Simulation summary

rhombohedral Cu3HfMnZn in R3m by MACE-MPA-0 (machine-learned potential) (remark: not the ground state) -> volume 14.1 Å³/atom
cubic GaH4Rb in F-43m, +0.5% (111) biaxial strain by GGA-PBEsol -> E(ε) − E(0) 0.049 meV/atom, ⟨σ∥⟩ (tension positive) 0.091 GPa
hexagonal Ir2Sc3Sn3 in P-62m by AM05 -> volume 19.3 Å³/atom
orthorhombic CaCl3In in Cmcm by vdW-DF-cx -> volume 27.6 Å³/atom
rhombohedral BY5 in R-3m by HSEsol -> volume 28.4 Å³/atom
MgAl2O4 spinel in Fd-3m, +1.6% uniaxial strain along [110] by r²SCAN -> softest optical mode frequency at q = 0 (negative if unstable) 264.6 cm⁻¹, average lattice thermal conductivity at 300 K 35.08 W/m-K, Tr(κL)/3 at 300 K with zero isotopic mass variance 35.52 W/m-K; vs measured: unstrained MgAl2O4 (spinel, Fd-3m): thermal conductivity = 15.1 W/(m K) (ceramic)
tetragonal Ag2BaGa2 in I4/mmm by SevenNet-l3i5 (machine-learned potential) (remark: doubtful: it relaxed to a cell whose proportions differ from the given one's by over 8%; without LO-TO splitting) -> highest optical phonon frequency at Γ 130 cm⁻¹
CsRbK2Cl4 in P2/m by DSH -> calculated bandgap 8.77 eV
Cs2Na2HgP2 in R-3m by GGA-PBEsol -> C13 12.20 GPa, C33 24.24 GPa, C44 3.38 GPa, ν (Hill average) 0.367, polycrystalline P-wave velocity 2.399 km/s, shear sound speed (polycrystalline) 1.100 km/s
tetragonal PdTi in P4/mmm by r²SCAN -> volume 15.6 Å³/atom; vs measured: PdTi (Pm-3m): volume = 16.08 Å³/atom (diffraction)
tetragonal Ge2TaTiV2 in P4mm by LAK -> E_form -0.50 eV per atom
orthorhombic CdHg2S3TeZn in Amm2, [010], [001] shear strain component = +2.25% by GGA-PBEsol -> softest optical mode frequency at q = 0 (negative if unstable) 23.87 cm⁻¹
monoclinic CdMgSSe in Pc by optPBE-vdW -> volume 25.7 Å³/atom
Li2SnPbBr6 in Pm by GAM (remark: doubtful) -> mean clamped-ion dielectric constant 3.940, polarization-averaged long-wavelength refractive index 1.985
Ta3VMo2 in P4/mmm by MACE-MPA-0 (machine-learned potential) -> volume 16.6 Å³/atom
Ca2PbSnO6 in P21/c by r2SCANh -> calculated bandgap 2.79 eV
orthorhombic Al3As3InP in Pmm2, -3% strain along [010], no Poisson relaxation by GGA-PBEsol (remark: without LO-TO splitting) -> highest optical phonon frequency at Γ 426 cm⁻¹
trigonal Al3AsBP3 in P3m1 by SevenNet-l3i5 (machine-learned potential) -> C44 30.38 GPa, ν (Hill average) 0.389, Vickers hardness predicted by an empirical model 2.877 GPa, polycrystalline P-wave velocity 6.126 km/s, shear sound speed (polycrystalline) 2.608 km/s, Debye characteristic temperature from elastic data 327.5 K
trigonal Cd2P2Ra in P-3m1 by GGA-PBEsol -> volume 25.7 Å³/atom
rhombohedral Cd3MgSeTe3 in R3m by r2SCAN0 -> calculated minimum direct band gap 2.272 eV
TiTaHfRu3 in P3m1 by GGA-PBEsol -> softest optical mode frequency at q = 0 (negative if unstable) 130.0 cm⁻¹, phonon-limited basal-plane resistivity at 300 K 22.96 uOhm cm, phonon-limited electrical resistivity ρc at 300 K 19.06 uOhm cm, electron-phonon coupling strength λ 0.399, electron mean free path (EMFP) at 300 K 9.555 nm
SrGeO3 in Pm-3m, at 10 GPa by GGA-PBEsol (remark: without LO-TO splitting) -> highest optical phonon frequency at Γ 680 cm⁻¹
cubic Bi3In4P in P-43m by HSE (remark: doubtful: it includes the strain energy of another functional's geometry) -> E_form -0.08 eV per atom
In3Ge in I4/mmm by BEEF-vdW (remark: doubtful) -> electronic DOS in a window of about ±0.2 eV centered on the Fermi energy 0.494 states/eV per atom